## ordered Sn0.5Ge0.5O2 in Pmn21, Al incorporated on the Ge sublattice, substituted fraction x = 1/4
GGA-PBE results
remark: doubtful
substitution energy: -1.8 eV

## VTaC2 in R-3m, (10-10) slab, thickness t = 3.5 Å
r²SCAN results
work function: 3.9 eV

## α-quartz GeO2, (0001) slab, thickness t = 9.6 Å
rigid-ion Morse (force field) results
surface energy: 1.2 J/m²

## ordered InSe0.125S0.875 in Cm
PET-MAD-S 1.6 (machine-learned potential) results
shear modulus (Hill average): 20.38 GPa
Young's modulus (Hill average): 50.20 GPa
highest zone-centre vibration of the computed cell: 334.0 cm⁻¹
energy of mixing from InS and InSe in the Pnnm structure: 2.397 meV/atom
Poisson's ratio (Hill average): 0.232
longitudinal speed of sound in a polycrystal: 3.396 km/s

## KLaSiS4 in P21/m, Y substituting for La, 1 in 4
GGA-PBEsol results
substitution energy: 0.3 eV

## Sc2Ge2S5 in P-3m1
rev-vdW-DF2 results
hole mass (harmonic mean over directions): 0.555 m_e

## Nb2WCN2 in P3m1, (11-20) surface, 5.9 Å film
GGA-PBE results
surface energy: 3.0 J/m²

## hexagonal close-packed Re
WC results
remark: doubtful
mean Fermi velocity: 5.023 10⁵ m/s

## In2ScYN4 in R-3m, (11-20) slab, thickness t = 8.3 Å
HSEsol results
ionization potential: 4.3 eV

## HgCs2O2 in I4/mmm, -2% biaxial strain in the (001) plane
PBEsol+D3 results
calculated widest gap near the Fermi level: 2.078 eV
calculated gap between filled and empty levels: 2.078 eV

## O'3-NaNiO2 in C2/m
optB88-vdW results
remark: doubtful: the average over energy may be far from the value at the Fermi level itself, and can even change the other way
spin polarisation near the Fermi level: 93.27 %

## ordered Mg0.5Zn0.5O in Cm, Ga incorporated on the Zn sublattice, -1.5% biaxial strain in the (10-10) plane (cubic {211}), 1 in 9 substituted
SevenNet-l3i5 (machine-learned potential) results
substitution energy: -0.5 eV

## PdPtSi2 in P21/m
GGA-PBE results
volume: 15 Å³ per atom

## CuAl in R-3m, (11-20) slab, thickness t = 7.0 Å
GGA-PBE results
work function: 4.4 eV

## zinc-blende GaP, (110) slab, thickness t = 13.5 Å
PBE+D3(BJ) results
ionization potential: 5.3 eV
experiment: ionisation energy = 6.01 eV ((110) face)

## AlLuO3 in R3c
LDA results
mean electron effective mass: 0.37 electron masses